| Crystal | Space group | Case | Method | Remark | Result | lab value |
|---|---|---|---|---|---|---|
| brookite TiO2 | Pbca | - | MACE-MPA-0 (machine-learned potential) | - | Hill shear modulus 75.53 GPa; VRH Young's modulus 199.3 GPa; Poisson's ratio (Hill) 0.319; longitudinal sound velocity v$_{l}$ (polycrystalline) 8.439 km s⁻¹; polycrystalline transverse sound velocity 4.350 km s⁻¹; elastic Debye temperature θ$_{D}$ 650.6 K | TiO2 (phase not stated): shear modulus 111 GPa, Poisson's ratio 0.28 (polycrystal, 298 K), Debye temperature 760 K (calorimetric, low-temperature limit); TiO2 (rutile, P42/mnm): longitudinal speed of sound 9.262 km/s (single crystal, 298 K, Hill average from single-crystal constants, ultrasonic pulse), transverse speed of sound 5400 m/s (average value); TiO2 (tetragonal): Young's modulus 287 GPa (polycrystal, 293 K) |
| La$_{2}$FeAlO$_{6}$ | R$\bar{3}$ | (0001)-plane biaxial strain: +0.8% | PET-OMat-S (machine-learned potential) | - | total energy per atom referenced to zero strain -0.449 meV atom⁻¹; average in-plane stress (σ$_{xx}$ + σ$_{yy}$)/2 (tensile > 0) -0.112 GPa | - |
| Nb$_{2}$AsP | P$\bar{6}$m2 | - | GGA-PBEsol | - | compression modulus 187 GPa | - |
| γ-TaNO | - | (001)-plane biaxial strain: -0.8% | r²SCAN | - | total energy per atom referenced to zero strain 2.912 meV atom⁻¹; average in-plane stress (σ$_{xx}$ + σ$_{yy}$)/2 (tensile > 0) -4.046 GPa | - |
| SnSiS | P4/nmm | at 6 GPa | GGA-PBEsol | - | cell volume per atom 18 Å³/atom | - |
| Sb$_{4}$Se$_{3}$Te$_{3}$ | - | isolated sheet, isotropic in-plane strain of -3% | DFT-LDA | - | electron effective mass m* 0.13 m0 | - |
| GeSiC$_{2}$ | P3m1 | (0001)-plane biaxial strain: -1% | GGA-PBEsol | - | cell volume per atom 11 Å³/atom | - |
| Li$_{2}$CoMn$_{3}$O$_{8}$ | R$\bar{3}$m | under uniaxial strain of +3% in the [11$\bar{2}$0] direction | MACE-MPA-0 (machine-learned potential) | - | total energy per atom referenced to zero strain 2.320 meV atom⁻¹; uniaxial tensile stress (negative in compression) 2.886 GPa | - |
| GaBNP | P3m1 | P = 4 GPa | r2SCAN+rVV10 | - | cell volume per atom 12 Å³/atom | - |
| Mg$_{3}$Ag$_{4}$In | R$\bar{3}$m | (0001)-plane biaxial strain: +0.5% | GGA-PBE | - | calculated E$_{gap}$ 0.0 eV | - |
| Al$_{5}$Co$_{2}$MnPtCu | Pm | - | GGA-PBEsol | - | cell volume per atom 12 Å³/atom | - |
| Sn2GeSe3 | P-3m1 | -1.5% biaxial strain in the (0001) plane | MACE-MPA-0 (machine-learned potential) | - | total energy per atom referenced to zero strain 1.999 meV atom⁻¹; average in-plane stress (σ$_{xx}$ + σ$_{yy}$)/2 (tensile > 0) -0.831 GPa | - |
| Al$_{3}$InN$_{4}$ | Pm$\bar{3}$m | under uniaxial strain of -3% in the [110] direction | DFT-LDA | - | total energy per atom referenced to zero strain 13.02 meV atom⁻¹; uniaxial tensile stress (negative in compression) -15.00 GPa | - |
| TiSnS$_{4}$ | P$\bar{6}$m2 | - | HSE03 | - | calculated smallest valence-to-conduction band gap at the same k-point 1.191 eV | - |
| Hg$_{3}$Zn$_{5}$Se$_{8}$ | Pm | (001)-plane biaxial strain: -1% | GGA-PBE | - | total energy per atom referenced to zero strain 1.647 meV atom⁻¹; average in-plane stress (σ$_{xx}$ + σ$_{yy}$)/2 (tensile > 0) -0.943 GPa | - |
| In$_{2}$Ga$_{2}$As$_{3}$Sb | Cm | - | GGA-PBEsol | - | distance from indium to the closest atom in its first coordination shell 2.614 angstrom; largest In–ligand distance in the first coordination shell 2.790 angstrom | - |
| ScGa$_{3}$O$_{6}$ | Cm | - | DFT-LDA | - | calculated E$_{gap}$ 2.6 eV | - |
| Cs$_{2}$NaYCl$_{6}$ | Fm$\bar{3}$m | P = 1.5 GPa | GLLB-SC | doubtful | hole effective mass m$_{h}$* harmonically averaged over directions 1.956 m0 | - |
| Ge$_{5}$Si | P3m1 | - | Tersoff (force field) | - | cell volume per atom 22 Å³/atom | - |
| half-Heusler ErNiSb | F$\bar{4}$3m | (001)-plane biaxial strain: -0.75% | GGA-PBEsol | - | calculated density 9.537 g/cm3; average nearest-neighbour interatomic distance 2.699 angstrom; distance from erbium to the closest atom in its first coordination shell 2.699 angstrom; largest Er–ligand distance in the first coordination shell 2.699 angstrom; strain along the (001) plane normal 0.356 % | - |
| PtSeS | P3m1 | (0001)-plane biaxial strain: -1.5% | rev-vdW-DF2 | - | density of states within about 0.2 eV of the Fermi energy 0.086 states/eV per atom; total energy per atom referenced to zero strain 4.634 meV atom⁻¹; average in-plane stress (σ$_{xx}$ + σ$_{yy}$)/2 (tensile > 0) -2.601 GPa | - |
| CoCu | P$\bar{6}$m2 | - | GGA-PBE | - | density of states within about 0.2 eV of the Fermi energy 0.965 states/eV per atom; Fermi-surface average of v$_{F}$ 3.261 10⁵ m/s; spin polarisation near the Fermi level -64.66 %; largest on-site spin moment 1.632 μB | - |
| MnP-type NiSi | - | P = 2.5 GPa | GGA-PBEsol | - | a 5.093 angstrom; unit cell dimension b 3.345 angstrom; unit cell dimension c 5.470 angstrom; calculated density 6.185 g/cm3; average nearest-neighbour interatomic distance 2.258 angstrom; distance from silicon to the closest atom in its first coordination shell 2.258 angstrom | NiSi (B31 (MnP type), Pnma) at ambient pressure: density 5.86 g/cm³; NiSi (Pnma): a = 5.18, b = 3.34, c = 5.62 Å (diffraction, on the paper's own axes) |
| Au$_{9}$In$_{2}$Sn | P$\bar{3}$m1 | - | PET-OMat-S (machine-learned potential) | - | second-order elastic constant C$_{11}$ 89.73 GPa; second-order elastic constant C$_{12}$ 95.00 GPa; second-order elastic constant C$_{13}$ 97.30 GPa; second-order elastic constant C$_{33}$ 88.74 GPa; second-order elastic constant C$_{44}$ 0.70 GPa | - |